First-principles data

At the r2SCAN meta-GGA level, orthorhombic Cu3In2Sb [Amm2] shows a volume of 19 Å³ per atom. At the GGA-PBEsol level, monoclinic RhSnTe [P2_1/c] (1.5 GPa) shows a volume of 22 Å³ per atom. According to PET-OMat-S (machine-learned potential), orthorhombic FeCoPtPd [Pmmm] has a volume of 14 Å³ per atom. At the N12 level, trigonal SrCaAg2AsP [P-3m1] shows a volume of 22 Å³ per atom. According to GGA-PBEsol, hexagonal MoNi5 [P-62m] has a volume of 11 Å³ per atom. At the MACE-MPA-0 (machine-learned potential) level, hexagonal Zr3NbGa2C2 [P-6m2] shows a volume of 16 Å³ per atom. At the PET-OMat-S (machine-learned potential) level, α-Mg2C3 (6 GPa) shows a volume of 12 Å³ per atom. At the GGA-PBEsol level, Na2HfTaO6 [P4/mmm] shows a volume of 13 Å³ per atom. According to HSE06 hybrid DFT, trigonal Hf3Si2N [P-3m1] (remark: doubtful: it relaxed to a cell whose proportions differ from the given one's by over 8%) has a volume of 16 Å³ per atom. At the r2SCAN+D3(BJ) level, triclinic Pb4H6Cl10Si4 [P-1] shows a volume of 26 Å³ per atom. At the r2SCAN meta-GGA level, rhombohedral YCoF6 [R-3] shows a volume of 14 Å³ per atom. According to GGA-PBEsol, hexagonal Ti3ZrBi2P2 [P-6m2] (2.5 GPa) has a volume of 19 Å³ per atom. At the N12 level, rhombohedral BaLi4Sb2 [R-3m] shows a volume of 24 Å³ per atom. According to PET-OMat-S (machine-learned potential), tetragonal ZnCdTeSe [P4/mmm] has a volume of 24 Å³ per atom. According to GGA-PBEsol, rhombohedral Cs2SrS2O8 [R-3m] has a volume of 16 Å³ per atom. At the GGA-PBEsol level, HgZn6Te7 [R3m] shows a volume of 29 Å³ per atom. According to r2SCAN meta-GGA, orthorhombic PbCd2SnSe4 [Fmmm] has a volume of 26 Å³ per atom. According to MS1, tetragonal NaBaAgHfS4 [P-42c] has a volume of 26 Å³ per atom. According to PET-OMat-S (machine-learned potential), stannite Cu2ZnSiS4 [I-42m] has a volume of 18 Å³ per atom. Measurements on Cu2ZnSiS4 (Pmn21) find a volume of 18.26 Å³/atom (296 K, diffraction). According to GGA-PBEsol, tetragonal Sr2Pt4Ga3Al [P-4m2] (under uniaxial strain of -1% in the [001] direction) has a volume of 19 Å³ per atom. At the MACE-MPA-0 (machine-learned potential) level, MgIrZn2O6 [R3] (at 10 GPa) shows a volume of 10 Å³ per atom. According to GGA-PBEsol, vacancy-ordered double perovskite K2OsBr6 (under uniaxial strain of +2% in the [111] direction) has a volume of 30 Å³ per atom. As measured, unstrained K2OsBr6 (Fm-3m) has a volume of 30.35 Å³/atom (diffraction). At the GGA-PBEsol level, monoclinic Ta2Se3 [P2_1/m] (under uniaxial strain of +1.5% in the [100] direction) shows a volume of 20 Å³ per atom. According to PET-OMAD-S (machine-learned potential), CuAu-type NbIr (under uniaxial strain of +1% in the [001] direction) has a volume of 16 Å³ per atom. Measurements on unstrained NbIr (P4/mmm) find a volume of 15.65 Å³/atom (diffraction). According to r2SCAN meta-GGA, monoclinic BaSiP2O8 [C2/m] (-2.4% (001) biaxial strain) has a volume of 12 Å³ per atom. At the SCAN level, tetragonal LaSb [P4/mmm] shows a volume of 30 Å³ per atom. When LaSb (Fm-3m) is measured, the volume is 33.93 Å³/atom (diffraction). According to MACE-MPA-0 (machine-learned potential), InYAl2N4 [P3m1] has a volume of 14 Å³ per atom. According to r2SCAN+rVV10, trigonal Tl2LiMnH6 [P-3m1] has a volume of 12 Å³ per atom. At the optB88-vdW level, Ca2I3Br [P-3m1] shows a volume of 35 Å³ per atom. According to PET-OMAD-S (machine-learned potential), tetragonal Rb2ZnGeSe4 [I-42m] has a volume of 27 Å³ per atom. According to GGA-PBEsol, hexagonal HfO [P-62m] (under uniaxial strain of -3% in the [11-20] direction) has a volume of 12 Å³ per atom. According to r2SCAN meta-GGA, monoclinic VAg5 [P2/m] (3 GPa) has a volume of 17 Å³ per atom.